DFT results

FeB-type titanium monoboride
functional: DFT (PBEsol)
volume: 10.4 Å³/atom
experiment: volume 10.67 Å³/atom (diffraction)

AgGeYb (space group P-62m, No. 189)
functional: r²SCAN+rVV10
volume: 20.2 Å³/atom
experiment: volume 19.81 Å³/atom (diffraction)

tetragonal bismuth(III) oxyiodide (space group P4/nmm, No. 129)
functional: r²SCAN0
volume: 25.3 Å³/atom
experiment: volume 24.16 Å³/atom (diffraction)

disodium metasilicate (space group Cmc2_1, No. 36)
functional: rev-vdW-DF2
volume: 13.0 Å³/atom
experiment: volume 12.58 Å³/atom (diffraction)

hcp technetium
functional: BEEF-vdW
volume: 14.5 Å³/atom
experiment: volume 14.30 Å³/atom (diffraction)

cobaltous fluoride (space group P4_2/mnm, No. 136)
functional: revPBE+D3
remark: D3 may have made this false
volume: 12.0 Å³/atom
experiment: volume 11.68 Å³/atom (293 K, diffraction)

molybdenum(V) fluoride (space group C2/m, No. 12)
functional: RPBE
remark: it relaxed far from the starting structure
volume: 22.0 Å³/atom
experiment: volume 14.65 Å³/atom (diffraction)

NaCl-type lanthanum monotelluride
functional: vdW-DF3-opt2
volume: 33.3 Å³/atom
experiment: volume 33.32 Å³/atom (diffraction)

baddeleyite-type hafnium(IV) oxide
functional: PBE+D3
volume: 11.6 Å³/atom
experiment: volume 11.53 Å³/atom (diffraction)

zinc-blende AlAs (space group F-43m)
functional: vdW-DF-cx
volume: 22.9 Å³/atom
experiment: volume 22.67 Å³/atom (diffraction)

Tl3AsS4 (space group Pnma)
functional: vdW-DF-cx
volume: 26.7 Å³/atom
experiment: volume 27.39 Å³/atom (diffraction)

chalcopyrite copper thiogallate
functional: rev-vdW-DF2
volume: 18.9 Å³/atom
experiment: volume 18.75 Å³/atom (diffraction)